Calculated properties

When FeGa<sub>2</sub>Si (space group P6<sub>3</sub>/mmc) (-3.6% biaxial strain parallel to (0001)) is calculated with DFT (PBEsol), the cell volume per atom is 13 Å³ per atom. We ran r2SCAN meta-GGA on TaGaSeCl<sub>4</sub> (space group C2) and found that its cell volume per atom is 28 Å³ per atom. When Ag<sub>3</sub>Sn (space group Pm-3m) is calculated with DFT (PBEsol), the cell volume per atom is 18 Å³ per atom. As measured, Ag3Sn (Pmmn) has a volume of 18.49 Å³/atom (diffraction). When PdSeO<sub>3</sub> (space group P2<sub>1</sub>/m) (-1.6% biaxial strain parallel to (001)) is calculated with r2SCAN+rVV10, the cell volume per atom is 15 Å³ per atom. As measured, unstrained PdSeO3 (P21/m) has a volume of 15.14 Å³/atom (193 K, diffraction). When I<sub>8</sub>Br<sub>3</sub>Cl (space group P1) is calculated with PET-OMat-S+D3(BJ) (machine-learned potential), the cell volume per atom is 39 Å³ per atom. We ran WC on cristobalite-type GeO<sub>2</sub> (space group P4<sub>1</sub>2<sub>1</sub>2) and found that its cell volume per atom is 15 Å³ per atom. Experiment gives GeO2 (P42/mnm) a volume of 9.26 Å³/atom (diffraction). We ran DFT (PBEsol) on AlP (space group P4<sub>2</sub>/mnm) (+1.5% uniaxial strain parallel to [001]) and found that its cell volume per atom is 22 Å³ per atom. We ran HISS on NiCuAl2 (space group R3m) and found that its cell volume per atom is 13 Å³ per atom. When CuGa3As2Te2 (space group P-4m2) is calculated with HISS, the cell volume per atom is 25 Å³ per atom. We ran HSE06 hybrid DFT on V<sub>2</sub>GaC (space group R3m) and found that its cell volume per atom is 12 Å³ per atom. We ran BEEF-vdW on KZnSO<sub>4</sub>F (space group C2/c) and found that its cell volume per atom is 14 Å³ per atom. We ran rVV10 on BiOI (space group C2/m) and found that its cell volume per atom is 27 Å³ per atom. Measurements on BiOI (P4/nmm) find a volume of 24.16 Å³/atom (diffraction). We ran optB88-vdW on Y<sub>2</sub>Si (space group Cmcm) and found that its cell volume per atom is 26 Å³ per atom. We ran r2SCAN meta-GGA on CaZr<sub>2</sub>Ir<sub>2</sub> (space group I4/mmm) (+1.5% biaxial strain parallel to (001)) and found that its cell volume per atom is 23 Å³ per atom. We ran optB88-vdW on cubic double perovskite Sr<sub>2</sub>AlTaO<sub>6</sub> (+2% biaxial strain parallel to (110)) and found that its cell volume per atom is 12 Å³ per atom. We ran DFT (PBEsol) on Ba<sub>3</sub>OS<sub>2</sub> (space group P-3m1) and found that its cell volume per atom is 28 Å³ per atom. When Bi2O2S (space group P-3m1) (-1% biaxial strain in the (0001) plane) is calculated with AM05, the cell volume per atom is 18 Å³ per atom. When CdSiBi<sub>2</sub> (space group I-42d) is calculated with optPBE-vdW, the cell volume per atom is 35 Å³ per atom. We ran r2SCAN+rVV10 on SnTe<sub>2</sub> (space group I4/mmm) and found that its cell volume per atom is 32 Å³ per atom. When ordered Ba<sub>0.5</sub>Sr<sub>0.5</sub>Cl<sub>2</sub> (space group R-3m) is calculated with vdW-DF3-opt1, the cell volume per atom is 30 Å³ per atom. We ran DFT-LDA on ordered Mg<sub>0.2</sub>Cd<sub>0.8</sub>Te (space group R3m) (+0.75% uniaxial strain parallel to [1-100]) and found that its cell volume per atom is 34 Å³ per atom. We ran DFT (PBEsol) on LaMoN<sub>3</sub> (space group Pmc2<sub>1</sub>) (-1.6% uniaxial strain parallel to [010]) and found that its cell volume per atom is 13 Å³ per atom. When Hf<sub>2</sub>AlB<sub>6</sub> (space group P6/mmm) is calculated with MACE-MPA-0 (machine-learned potential), the cell volume per atom is 10 Å³ per atom. We ran MACE-MPA-0 (machine-learned potential) on Y<sub>4</sub>RuNi (space group I422) and found that its cell volume per atom is 24 Å³ per atom. We ran DFT (PBEsol) on Cu<sub>3</sub>S<sub>2</sub> (space group R32) and found that its cell volume per atom is 15 Å³ per atom. We ran HSE06 hybrid DFT on CrSn<sub>2</sub> (space group I4/mmm) and found that its cell volume per atom is 18 Å³ per atom. In experiments on CrSn2 (Fddd), the volume is 19.60 Å³/atom (diffraction). When ordered CdS<sub>0.25</sub>Te<sub>0.75</sub> (space group C2/m) is calculated with DFT (PBEsol), the cell volume per atom is 25 Å³ per atom. We ran r2SCAN meta-GGA on CdZn<sub>2</sub>Te<sub>3</sub> (space group Cc) (+0.75% biaxial strain parallel to (001)) and found that its cell volume per atom is 31 Å³ per atom. When CsLaIn<sub>2</sub>I<sub>6</sub> (space group R3) (-0.8% biaxial strain parallel to (0001)) is calculated with DFT-LDA, the cell volume per atom is 45 Å³ per atom. When K<sub>2</sub>NaAgO<sub>2</sub> (space group P-4m2) is calculated with rVV10, the cell volume per atom is 17 Å³ per atom. We ran PET-MAD-S 1.6 (machine-learned potential) on MoRh (space group Cmmm) and found that its cell volume per atom is 15 Å³ per atom. When Ba<sub>2</sub>BiNbO<sub>6</sub> (space group R-3) (+1% biaxial strain parallel to (0001)) is calculated with r2SCAN meta-GGA, the cell volume per atom is 16 Å³ per atom.